{"formula": "PtVSe₃Te", "sg": "#12", "xc": "r2SCAN+rVV10", "average DOS within approximately ±0.4 eV of the Fermi level [states/eV per atom]": 0.469, "spin polarisation in the vicinity of the Fermi level [%]": 40.65, "largest local magnetic moment (spin contribution) [μB]": 1.658}
{"formula": "C₆H₁₈BGaO", "sg": "#14", "case": "at 1 GPa", "experiment": "C6H18BGaO (P21/c) at ambient pressure: volume 9.26 Å³/atom (190 K, diffraction)", "xc": "r2SCAN+D3(BJ)", "volume per atom [Å³ per atom]": 8}
{"formula": "ordered Sn₀.₅Ge₀.₅Si₂N₄", "sg": "#6", "case": "uniaxial [100] strain of -1%", "xc": "PBEsol", "computed energy band gap [eV]": 2.8}
{"formula": "Au₅Hf₃", "sg": "#123", "xc": "PET-OMat-S (machine-learned potential)", "volume per atom [Å³ per atom]": 19}
{"formula": "Ga₂Hf₃", "sg": "#127", "xc": "MS-B86bl", "average DOS within approximately ±0.2 eV of the Fermi level [states/eV per atom]": 1.038}
{"formula": "AgIn3As2Te2", "sg": "P-4m2", "case": "+0.75% shear strain between [001] and [100]", "xc": "OFR2", "strain energy per atom [meV per atom]": 0.124, "tangential stress [GPa]": 0.175}
{"formula": "Pt₃TcO₆", "sg": "#65", "case": "-1.5% (010) biaxial strain", "xc": "r2SCAN", "longest O bond length in the first coordination shell [Å]": 2.518, "lattice strain Δd/d0 of the (010) planes [%]": 1.508}
{"formula": "chalcopyrite GaAgTe₂", "xc": "PBEsol", "remark": "doubtful: the gap is so narrow that the bands may be inverted", "hole conductivity effective mass (directional harmonic mean) [m_0]": 0.078}
{"formula": "BaN₆", "sg": "#11", "xc": "vdW-DF3-opt2", "volume per atom [Å³ per atom]": 16}
{"formula": "CoAu₇", "sg": "#225", "case": "fixed Ir₇Co cell", "xc": "PBEsol+SOC", "average DOS within approximately ±0.2 eV of the Fermi level [states/eV per atom]": 0.704, "largest local magnetic moment (spin contribution) [μB]": 1.156, "maximum absolute m_orb over all atomic sites [μB]": 0.031}
{"formula": "C₆H₅FN₂", "sg": "#2", "case": "at 6 GPa", "xc": "HSE06+BSE", "binding energy E_bind of the lowest momentum-direct exciton [eV]": 1.263, "lowest dipole-allowed exciton energy [eV]": 3.288, "real part of the complex refractive index at 589 nm with excitonic effects": 2.026}
{"formula": "pyrite-type PdF₂", "xc": "optB88-vdW+SOC", "average DOS within approximately ±0.4 eV of the Fermi level [states/eV per atom]": 0.758}
{"formula": "Al₅IrPdSr", "sg": "#44", "xc": "PBEsol", "lowest Γ-point phonon frequency excluding acoustic modes (imaginary reported as negative) [cm^-1]": 85.55}
{"formula": "Al₂Ga₂B₃N₇", "sg": "#44", "xc": "TASK", "hole conductivity effective mass (directional harmonic mean) [m_0]": 0.839}
{"formula": "MnLi₂Cl₄", "sg": "#121", "case": "magnetic ordering: UUD", "xc": "revM06", "computed energy band gap [eV]": 7.6}
{"formula": "BTe₃O₃F₁₅", "sg": "#176", "case": "-1.5% (0001) biaxial strain", "xc": "PBEsol+D3(BJ)", "CBM effective mass [m_0]": 1.57}